DFT-r2SCAN run on RhIn2 (Fm-3m) finished: volume = 21 Å³/atom
rVV10 run on CTe2 (Pa-3) finished: volume = 35 Å³/atom
DFT-r2SCAN run on WCrNi6 (Pmm2) finished: volume = 11 Å³/atom
vdW-DF2 run on La3BiSe2 (P-3m1, trigonal), P = 1 GPa finished: volume = 33 Å³/atom
MS-B86bl run on LaLi2Au3 (P4/mmm) finished: volume = 19 Å³/atom
rVV10 run on C4H6Cl10Si4 (P-1, triclinic), P = 8 GPa finished: volume = 14 Å³/atom; vs experiment: C4H6Cl10Si4 (P-1) at ambient pressure: volume = 18.94 Å³/atom (293 K, diffraction)
DFT-r2SCAN run on TaMoCo3Cu (R3m, rhombohedral) finished: volume = 13 Å³/atom
CHGNet 0.3.0 (machine-learned potential) run on Sn2Cu5S7 (C2), -1.2% biaxial strain in the (100) plane finished: volume = 20 Å³/atom; vs experiment: unstrained Sn2Cu5S7 (C2): volume = 19.59 Å³/atom (293 K, diffraction)
rev-vdW-DF2 run on Sn2As2Te5 (P-3m1), P-3m1 order with 14% unlike pairs finished: volume = 30 Å³/atom
PBE0 run on Na3PuO4 (Fmmm), +2.4% biaxial strain in the (001) plane finished: volume = 14 Å³/atom; vs experiment: unstrained Na3PuO4 (Fmmm): volume = 13.32 Å³/atom (298 K, diffraction)
DFT-r2SCAN run on Ca3CdZn2N2As2 (Pm, monoclinic) finished: volume = 19 Å³/atom
DFT-PBEsol run on HfTa2W8 (C2/m, monoclinic), +0.75% axial strain in the [001] direction finished: volume = 16 Å³/atom